DFT results

trigonal Ca$_2$VO$_3$ (P$\bar{3}$m1, trigonal) | r²SCAN+rVV10 | average electron effective mass 1.77 m0
ZrTaN (P3m1), (01-12) surface | r2SCAN | surface formation energy 2.50 J/m²
tetragonal Sr$_2$NbO$_4$ (I4/mmm, tetragonal), (1 0 1)-oriented surface | r2SCAN | r2SCAN molecular adsorption energy of CH$_4$ -0.18 eV
Ru2NbAl (Fm-3m), (110) surface | r²SCAN+rVV10 | surface formation energy 3.10 J/m²
Lu3Cu4Sn4 (Immm) | r2SCAN | V/N 19.7 A^3/atom
CdSb4Te7 (P-3m1), (10-12) surface | r²SCAN+rVV10 | surface formation energy 0.41 J/m²
monoclinic K$_2$Bi$_8$Se$_{13}$ (C2/m, monoclinic) | r2SCAN | density ρ 6.52 g/cc | E$_{hull}$ (compound itself excluded from the hull) -2 meV per atom | cohesive energy (E$_{coh}$) 2.90 eV/atom
monoclinic Cd$_3$(PO$_4$)$_2$ (P2$_1$/c, monoclinic), (0 1 1)-oriented surface | r2SCAN | surface formation energy 0.55 J/m²
monoclinic Mg$_2$Cd$_2$Te$_3$Se (C2, monoclinic) | r²SCAN+rVV10 | energy cost of the most favourable interchange of two atoms of different species 0.00 eV
ilmenite-type ZnTiO3 (R-3), neutral Zn vacancy, Zn-rich | r2SCAN | formation enthalpy 6.34 eV
cubic CoSbTe (P2$_1$3, cubic) | HSE06 | theoretical smallest valence-to-conduction band separation at the same k-point 0.90 eV | theoretical band gap in the presence of spin-orbit coupling 0.81 eV
monoclinic Rb$_2$SiS$_3$ (C2/m, monoclinic) | r²SCAN+rVV10 | shear modulus of elasticity 9 GPa | Young's modulus of elasticity 24 GPa
triclinic ordered Ga$_{0.5}$Al$_{1.5}$O$_3$ (P$\bar{1}$, triclinic), oxygen interstitial | the study of a defect (r²SCAN, against HSE06's band edges) | mid-gap defect formation energy in the most favourable chemical-potential limit 3.44 eV | ΔE$_f$ of the interstitial (E$_F$ at mid-gap, μ of the pure element) 2.34 eV
Sc3CrO6 (R-3) | r2SCAN | density ρ 4.14 g/cc | E$_{hull}$ (compound itself excluded from the hull) -6 meV per atom | cohesive energy (E$_{coh}$) 6.77 eV/atom
orthorhombic Li$_4$Sr$_3$P$_4$ (Immm, orthorhombic) | r2SCAN | V/N 20.0 A^3/atom
cubic ZrSi (Fm$\bar{3}$m, cubic) | a learned potential, on a structure that the potential relaxed and DFT didn't | equilibrium volume V$_0$ from ML force field relaxation only (no DFT relaxation) 19.24 A^3/atom | MLIP formation energy (MLIP-relaxed structure, no DFT relaxation) -0.703 eV/atom | MLP-predicted formation energy with respect to competing phases for a structure relaxed by the MLP only, without DFT 258 meV per atom; vs observed: ZrSi (Cmcm): volume = 17.49 Å³/atom (diffraction); ZrSi (phase not stated): formation enthalpy = -155 kJ/mol (298 K)
Zr2AuSb3 (P-4m2), (111) surface | r2SCAN | surface formation energy 0.90 J/m²
triclinic LaTi$_7$Ta$_8$C$_{16}$ (P$\bar{1}$, triclinic) | r2SCAN | net spin moment 0.00 μB/atom
KPt2In2 (I4/mmm) | r²SCAN+rVV10 | formation energy from the elements -0.42 eV/atom
hexagonal SrIn$_2$O$_4$ (P6$_3$22, hexagonal) | r2SCAN | formation energy from the elements -1.87 eV/atom
tetragonal MgNiIn$_4$ (I4/mcm, tetragonal), (3 1 0)-oriented surface, spin polarization neglected | r2SCAN | surface formation energy 0.65 J/m²
hexagonal ReRu$_3$ (P6$_3$/mmc, hexagonal), (0001)-oriented surface | RPBE | CO adsorption energy (RPBE) -1.691 eV
orthorhombic Ca$_2$GdO$_3$ (Immm, orthorhombic), (0 1 0)-oriented surface | r²SCAN+rVV10 | surface formation energy 0.85 J/m²
monoclinic BaGa$_2$As$_2$ (P2/m, monoclinic) | r²SCAN+rVV10 | shear modulus of elasticity 37 GPa | Young's modulus of elasticity 92 GPa